Simulation summary

crystal & symmetry & system & method & remark & result & experiment \\
\hline
CaV2Ga4 & I4/mmm & neutral V-on-Ca antisite, 28-atom cell & PBEsol+DMFT & - & largest screened d-shell local moment in the paramagnetic phase 1.856 μB; largest unscreened (instantaneous) d-shell local moment 2.649 μB & - \\
monoclinic Al$_{4}$NAs$_{3}$ & #5 & neutral As monovacancy (VAs) (site 1 of 2), 48-atom cell, μ$_{i}$ = μ$_{i}$(pure element) & HSE06 & doubtful: it includes the strain energy of another functional's geometry & formation enthalpy 1.88 eV & - \\
Ti2NbCN2 & I4mm & (100) surface, 7.6 Å film & HSE06 & - & work function φ 3.10 eV & - \\
Rb2LiMnH6 & P-3m1 & - & PBEsol & - & magnetization M 0.20 μB per atom & - \\
monoclinic Fe$_{2}$Pd$_{8}$Sb(100) slab & #12 & 20.0 Å thick film & r²SCAN & - & magnetization M 0.75 μB per atom & - \\
rhombohedral Y$_{8}$GaTe$_{4}$S$_{3}$ & #166 & P substituting for Te (PTe) (site 1 of 2), 1/8 substitution & PBEsol & - & substitutional energy -0.42 eV & - \\
Cs2SnCl6 & P-3m1 & (10-10) surface, 6.2 Å film & PBEsol & - & theoretical band-gap energy 2.85 eV & bulk Cs2SnCl6 (vacancy-ordered double perovskite, Fm-3m): band gap 3.9 eV \\
tetragonal ordered Cs$_{2}$TlRhBr$_{0.25}$Cl$_{5.75}$ & #99 & - & HSE06 & - & unit cell dimension a 10.79 Å; c 10.86 Å & - \\
monoclinic In$_{2}$Al$_{5}$As$_{6}$Sb & #8 & neutral As monovacancy (VAs) (site 1 of 6), 42-atom cell, μ$_{i}$ = μ$_{i}$(pure element) & MACE-MPA-0 (machine-learned potential) & - & formation enthalpy 3.54 eV & - \\
tetragonal KReCl$_{4}$F$_{2}$ & #139 & - & r²SCAN & - & volume per atom 33.3 Å3/atom & - \\
triclinic RaI$_{4}$ & #2 & - & PBEsol & - & electron effective mass 0.47 mₑ & - \\
rhombohedral ordered GeSe$_{0.5}$Te$_{0.5}$ & #160 & atomically thin sheet, 1L & rev-vdW-DF2 & - & mean NN distance 2.680 Å; thickness between the outermost atoms 5.348 Å; unit cell dimension a 3.915 Å & - \\
tetragonal NaCd$_{2}$GaO$_{4}$ & #121 & neutral O self-interstitial (O$_{i}$), 40-atom cell, μ$_{i}$ = μ$_{i}$(pure element) & optPBE-vdW & doubtful: it includes the strain energy of another functional's geometry & formation enthalpy 1.28 eV & - \\
monoclinic Y$_{2}$V$_{2}$O$_{7}$ & #12 & - & r2SCAN+D3(BJ) & - & magnetization M 0.18 μB per atom & - \\
tetragonal YPdAs$_{2}$ & #129 & - & TM & - & near-Fermi-level density of states (DOS, window half-width ≈ 0.2 eV) 0.740 states/eV per atom & - \\
monoclinic MgSbSe$_{2}$I(010) slab & #12 & 8.1 Å thick film & HISS+SOC & - & theoretical E$_{g}$ (direct) 2.497 eV & - \\
monoclinic CaBi$_{2}$O$_{4}$(110) slab & #12 & 13.3 Å thick film & vdW-DF-C09 & - & conduction band minimum below the vacuum level 3.72 eV & - \\
tetragonal Mg$_{5}$PdCu$_{4}$ & #123 & - & r2SCAN+SOC & - & theoretical band-gap energy 0.00 eV & - \\
CsSiP2O7F & P21 & Sn substituting for P (site 2 of 2), 1 in 8 & r2SCAN+D3(BJ) & - & total spin moment m$_{s}$ of the cell 1 μB; highest spin moment of any atom 0.769 μB & - \\
Zr2PdGa & P4/mmm & - & r²SCAN & - & unit cell dimension a 3.062 Å; c 7.826 Å; density ρ 8.117 g/cm3; mean NN distance 2.914 Å; closest atom–atom distance 2.911 Å & - \\
tetragonal Sc$_{4}$FeGa$_{3}$(110) slab & #123 & 9.1 Å thick film & PBEsol & - & magnetization M 0.06 μB per atom & - \\
tetragonal Ta$_{4}$Al$_{5}$ & #139 & - & mBEEF & - & near-Fermi-level density of states (DOS, window half-width ≈ 0.4 eV) 0.405 states/eV per atom & - \\
trigonal KNaTeBr$_{6}$ & #149 & - & HSE06 & - & theoretical largest spacing between adjacent energy levels near the Fermi level 3.286 eV; theoretical gap between the highest occupied and lowest unoccupied levels 3.286 eV & - \\
tetragonal NaAlSe$_{2}$ & #122 & - & PBEsol & - & volume per atom 25.8 Å3/atom & NaAlSe2 (C2/c): volume 24.88 Å³/atom (diffraction) \\